Simulation summary

HSE06 hybrid DFT gives FeO [C2/c] a largest atomic moment of 3.39 μB, a magnetisation of 0.00 T and a lead of parallel spins over the best other order of -54 meV per magnetic atom. In experiments on FeO (Fm-3m), the ordered moment is 4.03 μB (for Fe, for the composition Fe₀.₉₉O, at 8 K, by neutron diffraction, on a powder).
r2SCAN meta-GGA gives Ta2Ni3Ga [P63/mmc] a net magnetic moment of 0.42 μB per atom.
Boltzmann equation in r²SCAN, with S's mass set to 79 predicts that Y2SiS [I41/amd] (temperature: 300, mass of: S, mass: 79.0) (remark: without scattering by electrons; metallic, and in good metals electrons carry most of the heat; the lattice part leaves out scattering by electrons, so may be too high) has a lattice thermal conductivity along b at 300 K by the Boltzmann equation in r2SCAN, with one element's mass changed of 21.24 W/(m K) and a lattice thermal conductivity along c at 300 K by the Boltzmann equation in r2SCAN, with one element's mass changed of 19.26 W/(m K).
r²SCAN+rVV10 predicts that BaAgBiSe3 [Cmcm] has a shear modulus of 23 GPa and a Young's modulus of 60 GPa.
r2SCAN meta-GGA gives LaPd2 [Cmcm] a net magnetic moment of 0.00 μB per atom.
phonons alone in r²SCAN, at 300 K predicts that LaNi4In6 [I-42m] has a mean free path of electrons at 300 K in r2SCAN, with any correction for spin-orbit coupling of 6.9 nm and a phonon-limited resistivity at 300 K in r2SCAN, with any correction for spin-orbit coupling of 55.52 μΩ cm.
r²SCAN+U gives Mg30ZnMnO32 [P4/mmm] (remark: the magnetic order is undecided) a largest atomic moment of 4.20 μB, a magnetisation of 0.10 T and a lead of parallel spins over the best other order of 0.0 meV per magnetic atom.
r2SCAN meta-GGA gives Pd3Cu13 [P4/mmm] a bulk modulus of 167 GPa.
r²SCAN+rVV10 predicts that LaNb3O9 [C2/m] has a density of 5.10 g/cm³, an energy above competing phases of 38 meV/atom and a cohesive energy of 7.01 eV/atom.
DFT (PBEsol) predicts that LaY3Sc4O12 [Pm] (temperature: 300) has a lattice thermal conductivity along c at 300 K by the Boltzmann equation in PBEsol of 2.86 W/(m K).
r2SCAN meta-GGA predicts that the (301) surface of CrAu4 [I4/m] has a surface energy of 1.19 J/m².
r2SCAN meta-GGA predicts that TaMo4(112) [I4/mmm] has a surface energy of 3.27 J/m².
r2SCAN meta-GGA predicts that Ta7Mo5 [P4/mmm] has a formation energy of -0.18 eV per atom.
r2SCAN meta-GGA predicts that Sc2ZnSi3 [Fmmm] has a calculated band gap of 0.00 eV.
r2SCAN meta-GGA gives chalcopyrite copper thiogallate [I-42d] a lattice thermal conductivity in its best direction at 300 K by the Boltzmann equation in r2SCAN of 12.04 W/(m K).
r²SCAN+rVV10 gives CaTi3O7 [Pnma] a largest Brillouin figure n⁷p²/ρv of 881.3 10⁻⁹ m² s/kg, a change of the mean refractive index with pressure of 47.84 10⁻³ per GPa and a largest stress-optic coefficient of 21.8 per TPa.
r²SCAN+rVV10 gives Y5GaTe4 [I4/m] a density of 5.97 g/cm³, an energy above competing phases of 7 meV/atom, a cohesive energy of 4.94 eV/atom and a states at Fermi level of 0.36 per eV per atom.
HSE06 hybrid DFT predicts that Cu2MgGeTe4 [I-4] has a calculated least direct gap of 0.80 eV.
r²SCAN+rVV10 gives CuSn2Sb3 [R3m] a width of the hyperbolic range of photon energy of 0.00 eV, a chroma C* of 2, a lightness L* of 95, a redness a* of 0.00, a yellowness b* of 2 and a least plasma energy over polarisations of 7.19 eV.
r2SCAN meta-GGA gives La3BiTe2(110) [Cmmm] a work function of 2.74 eV.
r2SCAN meta-GGA predicts that CsPN2 [C2/c] has a volume of 19.8 Å³ per atom.
Boltzmann equation in r²SCAN predicts that sodium metagallate (NaGaO2) [Pna21] has a share of the lattice thermal conductivity that is tunnelling between modes at 300 K by the Boltzmann equation in r2SCAN of 4.40 %, a ratio of the best direction's lattice thermal conductivity to the worst's at 300 K by the Boltzmann equation in r2SCAN of 1.32, a lattice thermal conductivity in its worst direction at 300 K by the Boltzmann equation in r2SCAN of 7.99 W/(m K), a mean width of the phonons, as a share of their frequency, at 300 K by the Boltzmann equation in r2SCAN of 1.77 % and a mean lattice thermal conductivity in r2SCAN at 300 K of 9.44 W/(m K).
HSE06 hybrid DFT predicts that Ge3AsP2 [C2/m] has a calculated least direct gap of 1.57 eV.
r2SCAN meta-GGA predicts that HfSi2O6 [C2/c] has a formation energy of -3.23 eV per atom.
r²SCAN+rVV10 gives TlSbF6 [R-3m] a shear modulus of 9 GPa and a Young's modulus of 24 GPa.
r2SCAN meta-GGA predicts that PuNi2Ge2 [I4/mmm] has a net magnetic moment of 0.00 μB per atom.
HSE06 hybrid DFT gives CuHg2BS4 [I-4] a volume of 19.3 Å³ per atom.
r²SCAN+U gives LaMoO3 [Pnma] (temperature: 300) a share of the heat-carrying phonons' scattering that is by four-phonon collisions at 300 K by the Boltzmann equation in r2SCAN+U of 8.1 % and a free path beyond which half of the heat is carried at 300 K by the Boltzmann equation in r2SCAN+U of 41.9 nm.
HSE06 hybrid DFT gives hafnium disulfate (Hf(SO4)2) [Pnma] (temperature: 300) a lattice thermal conductivity along c at 300 K by the Boltzmann equation in HSE06 of 1.20 W/(m K).
r2SCAN meta-GGA gives Cu4Au3Al [Immm] a calculated band gap of 0.00 eV.
strained cells' stresses (r²SCAN+rVV10) gives ZrGe2O6 [P42/mnm] (temperature: 900, bands: hse06, carriers: holes, doping: 19) a longitudinal modulus, as AMSET was given it of 400 GPa.
r²SCAN+rVV10 gives Hf3SiC2(20-21) [P63/mmc] a surface energy of 2.50 J/m².